First-principles data

Q: What does PBEsol+DMFT give for TiPd [P21/m]?
A: The theoretical band gap Eg is 0.00 eV.

As measured, unstrained HfSe2 (1T octahedral layered, P-3m1) has a band gap of 1.13 eV.
Task: estimate the r2SCAN+rVV10 result for 1T-HfSe2 [P-3m1] (+3.6% shear strain between [1-100] and [11-20]) (remark: doubtful: two programs disagree under rev-vdW-DF2).
Answer: theoretical band gap Eg 0.63 eV

Task: estimate the r²SCAN result for BaSrSe2O8 [R-3].
Answer: theoretical band gap Eg 4.79 eV

Q: What does HSE06 give for Heusler TiRu2Al [Fm-3m, No. 225]?
A: The theoretical band gap Eg is 0.00 eV.

Task: estimate the HSE06 result for Ag2GaAlO4 [I-4].
Answer: theoretical band gap Eg 2.00 eV

Task: estimate the HSE06 result for InAl6P6As [R3m, No. 160] (same cell size and shape as GaAl6P6As).
Answer: theoretical band gap Eg 1.70 eV

Task: estimate the HSEsol result for Y2Ru2GeSi [P4mm, No. 99] (under an applied pressure of 4 GPa).
Answer: theoretical band gap Eg 0.00 eV

Task: estimate the PBE0 result for Ga2AlAs3 [Pmm2, No. 25].
Answer: theoretical band gap Eg 2.34 eV

In the lab, unstrained AgInTe2 (chalcopyrite, I-42d) shows a band gap of 0.96 eV.
Q: What does DD-r2SCANH give for AgInTe2 [I-42m, No. 121] ((110) in-plane biaxial strain of +1%, no out-of-plane cell relaxation)?
A: The theoretical band gap Eg is 1.91 eV.

Task: estimate the HSE06 result for InAl2N3 [Imm2].
Answer: theoretical band gap Eg 2.92 eV

Task: estimate the r2SCAN+rVV10 result for CuFeSb [P4/nmm, No. 129].
Answer: theoretical band gap Eg 0.00 eV

Task: estimate the HSE06 result for Y4LiZn [P4/mmm, No. 123].
Answer: theoretical band gap Eg 0.00 eV

Task: estimate the HSE06 result for Sr2N2Cl [C2/c] (-2% biaxial strain in the (001) plane).
Answer: theoretical band gap Eg 0.00 eV

Task: estimate the HSE06 result for Mo2S3Te [P3m1, No. 156].
Answer: theoretical band gap Eg 0.00 eV

Task: estimate the DD-RSH-CAM result for Sc4Se5S [Pm, No. 6].
Answer: theoretical band gap Eg 2.19 eV

Task: estimate the HSE12s result for MgIn2SnN4 [I-42m, No. 121].
Answer: theoretical band gap Eg 1.53 eV